Calculated properties

DFT (PBE) gives LaFe5Sn [P63/mmc] a total magnetic moment per atom of 1.5 Bohr magnetons per atom.
DFT (PBE) predicts that NaLiCr2F8 [Immm] has a total magnetic moment per atom of 0.5 Bohr magnetons per atom.
DFT-LDA predicts that FeMo₂O₈Rb [P3̄m1, No. 164] (-1.5% strain applied along the [11̄00] axis) has a total magnetic moment per atom of 0.1 Bohr magnetons per atom.
DFT (PBE) gives GaGeSiV₉ [Pmm2, No. 25] a total magnetic moment per atom of 0.1 Bohr magnetons per atom.
LDA (VWN) predicts that CrMoN2 [P-3m1] (on the lattice of WMoN2) has a total magnetic moment per atom of 0.0 Bohr magnetons per atom.
PBE+U predicts that Mn2PCl [R-3m] (at 4.5 GPa) has a total magnetic moment per atom of 0.0 Bohr magnetons per atom.
DFT (PBE) gives MnFe2CoNi2 [P2/m] a total magnetic moment per atom of 2.0 Bohr magnetons per atom.
AM05 predicts that K2LiFeH6 [P4/mmm] has a total magnetic moment per atom of 0.2 Bohr magnetons per atom.
r2SCAN meta-GGA gives CdNi₃O₄ [Pm3̄m, No. 221] (+1% strain applied along the [111] axis) (remark: doubtful) a total magnetic moment per atom of 0.8 Bohr magnetons per atom.
DFT (PBEsol) predicts that a sheet of VFeBr6 (+0.8% biaxial strain in its plane) (remark: not the ground state) has a total magnetic moment per atom of 0.8 Bohr magnetons per atom.
PBE+U gives AgCuMnO₃ [Pnna, No. 52] a total magnetic moment per atom of 0.5 Bohr magnetons per atom.
PBE+U gives GdLiMo₂O₈ [P2/c, No. 13] a total magnetic moment per atom of 0.6 Bohr magnetons per atom.
r2SCAN meta-GGA gives Mn2P2O7 [P21/c] (remark: not the ground state) a total magnetic moment per atom of 0.9 Bohr magnetons per atom.
r2SCAN meta-GGA predicts that Na₂NiO₇V₂ [P1, No. 1] has a total magnetic moment per atom of 0.2 Bohr magnetons per atom.
r2SCAN meta-GGA predicts that SrFe2ZrO6 [R32] has a total magnetic moment per atom of 0.0 Bohr magnetons per atom.
revTPSS gives CoPd [R3̄m, No. 166] (+1.5% strain applied along the [0001] axis) a total magnetic moment per atom of 1.1 Bohr magnetons per atom. Experimentally, unstrained CoPd (Fm-3m) has a saturation moment per atom of 1.16 μB (extrapolated to 0 K and infinite field, magnetic induction).
r2SCAN+rVV10 gives ordered WVS₃.₅Se₀.₅ [Pm, No. 6] a total magnetic moment per atom of 0.2 Bohr magnetons per atom.
HSE06 hybrid DFT gives a two-dimensional crystal of BrIOV a total magnetic moment per atom of 0.2 Bohr magnetons per atom.
DFT (PBEsol) gives Cu₂Ru [Fm3̄m, No. 225] a total magnetic moment per atom of 0.6 Bohr magnetons per atom.
RPBE predicts that F₂HfN₂V [Pm, No. 6] has a total magnetic moment per atom of 0.2 Bohr magnetons per atom.
r2SCAN meta-GGA predicts that Ag₄Cu₃F₁₂Fe [P1̄, No. 2] has a total magnetic moment per atom of 0.2 Bohr magnetons per atom.
r2SCAN meta-GGA predicts that Br₂Cu₃O₄Sr₂ [I4/mmm, No. 139] (+0.5% strain applied along the [001] axis) has a total magnetic moment per atom of 0.1 Bohr magnetons per atom.
optB88-vdW predicts that C₂FeN₂S₂ [P1̄, No. 2] (+1.6% biaxial strain parallel to (001)) has a total magnetic moment per atom of 0.0 Bohr magnetons per atom.
DFT-LDA gives WCrAs2Cl2 [P-6m2] a total magnetic moment per atom of 0.0 Bohr magnetons per atom.
DFT (PBEsol) predicts that AlCo₂Ti [P4/mmm, No. 123] (-4.5% strain applied along the [001] axis) has a total magnetic moment per atom of 0.1 Bohr magnetons per atom. Experimentally, unstrained AlCo2Ti (Fm-3m) has a saturation moment per atom of 0.185 μB.
r2SCAN meta-GGA gives LuFe6Ge3Si3 [P-6m2] (spins ferromagnetic) a total magnetic moment per atom of 0.9 Bohr magnetons per atom.
WC predicts that half-Heusler IrMnSb (+1.5% biaxial strain parallel to (111)) has a total magnetic moment per atom of 1.0 Bohr magnetons per atom. In the lab, unstrained IrMnSb (C1_b half-Heusler, F-43m) shows a saturation moment per atom of 1.27 μB.
DFT (PBE) predicts that CrO₆Pb₂Tl₂ [I4/mmm, No. 139] has a total magnetic moment per atom of 0.1 Bohr magnetons per atom.
r2SCAN meta-GGA gives Li₄Mn₃NiO₈ [C2/m, No. 12] a total magnetic moment per atom of 0.8 Bohr magnetons per atom.
HSE06 hybrid DFT gives MnTe [P6₃/mmc, No. 194] (at 2 gigapascals) a total magnetic moment per atom of 0.0 Bohr magnetons per atom.
DFT (PBEsol) gives S₄VZr [Pc, No. 7] (ferromagnetic (001) sheets with alternating magnetization) a total magnetic moment per atom of 0.0 Bohr magnetons per atom.
r2SCAN meta-GGA predicts that K₆Mn₂O₅ [P4₂/mnm, No. 136] has a total magnetic moment per atom of 0.0 Bohr magnetons per atom.